DFT results

| Crystal | Symmetry | System | Method | Remark | Result | lab value |
|---|---|---|---|---|---|---|
| Zr2AlN MAX phase | - | (0001) in-plane biaxial strain of +2%, no out-of-plane cell relaxation | PET-MAD-S 1.6 (machine-learned potential) | - | energy relative to the unstrained structure 12.93 meV atom⁻¹; mean biaxial stress (tension positive) 5.998 GPa | - |
| Ta2NbN3 | P-6 | -0.5% biaxial strain in the (10-10) plane | PET-OMAD-S (machine-learned potential) | - | energy relative to the unstrained structure 1.008 meV atom⁻¹; mean biaxial stress (tension positive) -2.849 GPa | - |
| W3MoTeSe7 | Pm | +3% (001) biaxial strain | MACE-MPA-0+D3(BJ) (machine-learned potential) | - | energy relative to the unstrained structure 24.02 meV atom⁻¹; mean biaxial stress (tension positive) 5.757 GPa | - |
| CaPd2 | Fd-3m | at the lattice parameters of CaAl2 | r2SCAN | - | DOS within ~0.2 eV of EF 0.503 states/eV per atom | - |
| TaNbRu2 | P4/mmm | - | PET-MAD-S 1.6 (machine-learned potential) | doubtful: it relaxed to a cell whose proportions differ from the given one's by over 8% | lowest Γ-point phonon frequency excluding acoustic modes (imaginary reported as negative) 100.5 cm-1 | - |
| Sb4N3F3 | C2/m | - | SevenNet-0 (machine-learned potential) | - | enthalpy of formation -0.6 eV atom⁻¹ | - |
| Pb6C5Ge | P31m | - | r2SCAN | - | mean atomic volume 20 Å³ per atom | - |
| Y2ScGaN4 | P4mm | at the lattice parameters of Y2ScInN4 | PET-OMAD-S (machine-learned potential) | without LO-TO splitting | maximum zone-center phonon frequency (no LO-TO splitting) 664 cm-1 | - |
| Sn2Zn3As2O2 | I4/mmm | - | PBEsol | - | enthalpy of formation -0.5 eV atom⁻¹ | - |
| CsBaBr3 | Pnma | - | LDA | doubtful | direction-averaged hole mass mh (harmonic mean) 1.116 m0 | - |
| L10 NiFe | P4/mmm | P4/mmm before relaxation | PBE | - | net magnetization 1.6 Bohr magnetons per atom | NiFe (alloy, Fm-3m): saturation moment per atom = 1.64 μB (magnetic induction) |
| In5P3As2 | R3m | - | PBE | doubtful: the gap is so narrow that the bands may be crossed or inverted | calculated band gap 0.1 eV | In5P3As2 (alloy, F-43m): band gap = 0.93 eV (film, 4 K, photoluminescence) |
| 3C-SiC | F-43m | +2% (111) biaxial strain | PET-OMAD-S (machine-learned potential) | - | energy relative to the unstrained structure 13.88 meV atom⁻¹; mean biaxial stress (tension positive) 10.33 GPa | - |
| Hf3CN2 | C2/m | (001) in-plane biaxial strain of -3%, no out-of-plane cell relaxation | PBEsol | - | DOS within ~0.4 eV of EF 0.235 states/eV per atom; energy relative to the unstrained structure 51.89 meV atom⁻¹; mean biaxial stress (tension positive) -25.71 GPa | - |
| KFeSe2O8 | P321 | - | PBE+U | - | net magnetization 0.4 Bohr magnetons per atom | - |
| InAlPAs | R3m | +2% (10-10) biaxial strain | PET-MAD-S 1.6 (machine-learned potential) | - | energy relative to the unstrained structure 7.345 meV atom⁻¹; mean biaxial stress (tension positive) 2.407 GPa | - |
| TiO2-II | Pbcn | - | PBEsol | - | bulk modulus B 223 GPa | bulk modulus = 206 GPa (quasi-hydrostatic compression in a laser-heated diamond anvil cell) |
| PtBi2 | P31m | (0001) in-plane biaxial strain of +2.4%, no out-of-plane cell relaxation | PBEsol | - | DOS within ~0.2 eV of EF 0.458 states/eV per atom | - |
| spinel Mg2SiO4 | - | -0.8% strain applied along the [110] axis | mBJ | - | CBM effective mass 0.45 m0 | - |
| Mg2Ni3P | R-3m | +0.5% uniaxial strain along [0001] | PBE | - | mean atomic volume 13 Å³ per atom | - |
| alpha-MgH2 | P42/mnm | at 4 GPa | vdW-DF-C09 | - | mean atomic volume 10 Å³ per atom | MgH2 (P42/mnm) at ambient pressure: volume = 10.27 Å³/atom (diffraction) |
| InGaSe2 | P4/mmm | +4.5% (001) biaxial strain | PET-OMAD-S (machine-learned potential) | - | lowest Γ-point phonon frequency excluding acoustic modes (imaginary reported as negative) -45.72 cm-1 | - |
| HfWC2 | R-3m | - | PET-OMAD-S (machine-learned potential) | - | mean atomic volume 11 Å³ per atom | - |
| Al2AsSb | R3m | - | mBJ | - | direction-averaged hole mass mh (harmonic mean) 0.255 m0 | - |